Calculated properties

| crystal | space group | system | functional | result | expt. |
|---|---|---|---|---|---|
| zircon-type LuVO$_4$ | I4$_1$/amd | -1% strain applied along the [110] axis | GGA-PBEsol | computed minimum direct energy gap 2.873 eV | unstrained LuVO4 (I41/amd): band gap = 3.79 eV (normal-incidence reflectance maximum) |
| Mo2 S1 Se2 Te1 | P3m1 | ε$_{biax}$ = +2% in the (0001) plane | HSE06 hybrid DFT | computed minimum direct energy gap 0.803 eV | - |
| Ga1 O4 Sb1 | Pnc2 | - | GGA-PBEsol | computed minimum direct energy gap 1.241 eV | - |
| I1 N1 Sr2 | R$\bar{3}$m | - | WC | computed minimum direct energy gap 1.911 eV | - |
| P4 Ru1 | C222$_1$ | - | HSE06 hybrid DFT | computed minimum direct energy gap 1.940 eV | P4 Ru1 (r, CdP4 type, P21/c): band gap = 0.38 eV (powder, 300 to 500 K, thermal gap, twice the resistivity activation energy, resistivity vs temperature) |
| C$_{11}$H$_{12}$FIN$_4$O$_3$ | P1 | P = 0.5 GPa | HSE06+D3(BJ) | computed minimum direct energy gap 4.011 eV; m$_h$* (harmonic average over directions) 2.233 m_e | - |
| Li1 Rh1 Se2 | P$\bar{3}$m1 | P = 8 GPa | HSE06 hybrid DFT | computed minimum direct energy gap 1.478 eV | - |
| S2 Sb1 | C2/m | ε$_{biax}$ = -3% in the (001) plane | HSE06+D3(BJ) | computed minimum direct energy gap 2.179 eV | - |
| C$_{22}$H$_{12}$Te$_4$ | P$\bar{1}$ | - | PBEsol+D3(BJ) | computed minimum direct energy gap 0.904 eV | - |
| S1 Se5 Ti2 | Pm | - | HSE06+D3(BJ) | computed minimum direct energy gap 0.824 eV | - |
| BF2 | P21/c | at 2 GPa | rev-vdW-DF2 | computed minimum direct energy gap 4.979 eV | - |
| Au1 Ga1 Ge1 Se4 | I$\bar{4}$ | - | GAM | computed minimum direct energy gap 0.762 eV | - |
| O1 Se3 Te1 | P1 | ε$_{biax}$ = -1.5% in the (001) plane | DD-r2SCANH | computed minimum direct energy gap 1.821 eV | - |
| Au2Ga2Se3S | Fmm2 | - | GGA-PBEsol | computed minimum direct energy gap 0.794 eV | - |
| Cd3 Hg5 S4 Se4 | P3m1 | - | r2SCAN0 | computed minimum direct energy gap 1.032 eV | - |
| Al2 Ga1 N4 Y1 | Cmmm | with the lattice vectors of ScAl$_2$GaN$_4$ | mTASK | computed minimum direct energy gap 3.387 eV | - |
| Ag1 Ba1 Ge1 Na1 S4 | I$\bar{4}$ | - | HSE06 hybrid DFT | computed minimum direct energy gap 2.784 eV; m$_h$* (harmonic average over directions) 1.028 m_e | - |
| Br2 Li5 N1 | Immm | ε$_{biax}$ = +3% in the (001) plane | r2SCAN meta-GGA | computed minimum direct energy gap 2.784 eV | - |
| Nb1 O10 Sb1 Ta2 | Pm | - | PBE0@PBE | computed minimum direct energy gap 4.634 eV | - |
| Cs1 Ga1 Te2 | Ama2 | +1.5% [100]/[001] shear strain | HLE17 | computed minimum direct energy gap 1.985 eV | - |
| Hf1 La2 O6 Sr1 | R$\bar{3}$ | - | RS-DDH | computed minimum direct energy gap 6.385 eV | - |
| Ca1 In2 O6 Si1 | Cc | ε$_{biax}$ = -1.2% in the (001) plane | EV93 | computed minimum direct energy gap 2.719 eV | - |
| Li1 Mo1 O4 Rb1 | P31c | with the lattice vectors of RbLiCrO$_4$ | RS-DDH | computed minimum direct energy gap 7.972 eV | - |
| Al4 As5 Ga2 P1 | P3m1 | - | GW (G₀W₀@HSE06) | computed minimum direct energy gap 2.298 eV; median energy of optical transitions 5.593 eV | - |